AgPd2Zr [#139] by GGA-PBEsol → lowest ω_opt(Γ) (< 0 if imaginary) 138.0 1/cm, phonon-limited basal-plane resistivity at 300 K 9.593 μΩ cm, phonon-limited resistivity along the c axis at 300 K 10.21 μΩ cm, total EPC strength λ 0.158, electron mean free path λ (300 K) 15.73 nm
As4Ge2MgZn [#82] by PET-OMat-S (machine-learned potential) → lowest ω_opt(Γ) (< 0 if imaginary) 67.10 1/cm
B4Ni [#166], +2% (0001) biaxial strain, out-of-plane dimension fixed by LDA → density of states N(E) averaged over approximately EF ± 0.2 eV 0.180 states/eV per atom, strain energy 9.307 meV/atom, half-trace of the in-plane stress tensor (compression negative) 10.32 GPa
KLiO [#64], shear strain of +2.25% between the [100] and [010] directions by r²SCAN (remark: without LO-TO splitting) → ω_max(Γ) 676 1/cm
Bi2Pb2STe4 [#160] by mBEEF → reciprocal of the direction-averaged inverse hole effective mass 0.756 m_0
NbTi2Zn3 [#123] by AM05 (remark: doubtful: it includes the strain energy of another functional's geometry) → formation energy per atom -0.19 eV atom⁻¹
Hf2S4Se4TiZr [#1] by r2SCAN+D3(BJ) → mean atomic volume 23.1 Å3/atom
HfLu3Pd4 [#8] by PET-OMat-S (machine-learned potential) → mean atomic volume 20.4 Å3/atom
AlFeO4 [#14], lattice fixed to that of RuAlO4 by GGA-PBEsol (remark: without LO-TO splitting) → ω_max(Γ) 684 1/cm
Ir3Ga2Al [P4/mmm], +0.75% biaxial strain in the (001) plane by HSE06 → theoretical VBM–CBM gap 0.00 eV
Co2P2Y [#139], (100)-plane biaxial strain: -1.6% by HSE06 → theoretical VBM–CBM gap 0.00 eV
dipalladium silicide (Pd2Si) [#71] by PET-OMat-S (machine-learned potential) → G_VRH 44.95 GPa, VRH Young's modulus 122.9 GPa, isotropic Poisson ratio (VRH) 0.367, longitudinal wave velocity of the polycrystalline aggregate 4.805 km s⁻¹, polycrystalline transverse sound velocity 2.201 km s⁻¹, Debye temperature from elastic wave velocities 303.8 K; vs expt.: Pd2Si (P-62m): Debye temperature 337 K (calorimetric, low-temperature specific heat)
NbTa2C2 [R-3m] by PET-OMAD-S (machine-learned potential) → elastic constant C44 125.1 GPa, isotropic Poisson ratio (VRH) 0.281, longitudinal wave velocity of the polycrystalline aggregate 5.683 km s⁻¹, polycrystalline transverse sound velocity 3.135 km s⁻¹, Debye temperature from elastic wave velocities 447.0 K
EuGe2-type calcium disilicide [#164] by HSE06 → density of states N(E) averaged over approximately EF ± 0.4 eV 0.135 states/eV per atom
MgSiO3 post-perovskite [Cmcm], +1% uniaxial strain along [010] by PET-OMat-S (machine-learned potential) → mean atomic volume 8.5 Å3/atom; vs expt.: unstrained MgSiO3 (Pbca): volume 10.43 Å³/atom (diffraction)
CuLuO2 [#166] by BLYP → mean atomic volume 15.5 Å3/atom
Al2Ir3Ta [#123] by PET-MAD-S 1.6 (machine-learned potential) → mean atomic volume 14.3 Å3/atom
chalcopyrite zinc tin nitride [#122], (001)-plane biaxial strain: +0.5% by PET-MAD-S 1.6 (machine-learned potential) → mean atomic volume 13.5 Å3/atom
As3Cd3HgPSb4 [#160] by SOGGA → formation energy per atom 0.11 eV atom⁻¹
HfMg3N6Zr2 [#12] by GGA-PBEsol → mean atomic volume 11.2 Å3/atom
Br2ITl [#194] by r²SCAN → mean atomic volume 49.7 Å3/atom
Ag2GaInTe4 [#82], under 8 GPa by r²SCAN (remark: without LO-TO splitting) → ω_max(Γ) 238 1/cm
L12 Ni3Pt, (001)-plane biaxial strain: +1.5% by r2SCAN+rVV10 → mean atomic volume 11.9 Å3/atom
MgLa2Y [P4/mmm] by PET-OMAD-S (machine-learned potential) (remark: doubtful: it relaxed to a cell whose proportions differ from the given one's by over 8%; without LO-TO splitting) → ω_max(Γ) 155 1/cm
Br3Mg3P [#6] by HSE06 → theoretical VBM–CBM gap 2.88 eV
CaAu2Sn2 [I4/mmm] by GGA-PBEsol → lowest ω_opt(Γ) (< 0 if imaginary) -43.24 1/cm
CSi7 [#115], (110)-plane biaxial strain: -1.6% by HSE06 → mean atomic volume 16.9 Å3/atom
CuIrMgZr [#216] by HSE06 → elastic constant C44 68.59 GPa, isotropic Poisson ratio (VRH) 0.352, longitudinal wave velocity of the polycrystalline aggregate 4.672 km s⁻¹, polycrystalline transverse sound velocity 2.234 km s⁻¹, Debye temperature from elastic wave velocities 295.0 K
CaCu [#63] by GGA-PBEsol → density of states N(E) averaged over approximately EF ± 0.2 eV 0.537 states/eV per atom, Fermi-surface average of vF 5.539 10⁵ m/s
P4RuSn4 [#1] by PBEsol+DMFT → largest long-lived d-shell local moment in the paramagnetic state 0.052 Bohr magnetons, largest instantaneous d-shell magnetic moment 1.359 Bohr magnetons
CuIr2Rh [#119], lattice fixed to that of Ir2RhPt by HSE06 → theoretical VBM–CBM gap 0.00 eV
GaHfRhRu [#216] by TPSS → mean atomic volume 15.1 Å3/atom